r²SCAN run on chalcopyrite CuInTe2 finished: elastic tensor component C33 = 66.9 GPa, elastic tensor component C44 = 29.9 GPa, elastic tensor component C66 = 30.3 GPa
HSE06+D3 run on K4Nb6O17 in Pna21 finished: calculated E_gap = 4.45 eV [measured: band gap 3.3 eV (approximate value)]
HSE06 run on LuCd4O(BO3)3 in Cm finished: volume = 11.8 Å^3/atom [measured: volume 11.77 Å³/atom (293 K, diffraction)]
r2SCANh run on lithium zirconium fluoride (Li2ZrF6) in P-31m finished: calculated smallest direct gap = 8.75 eV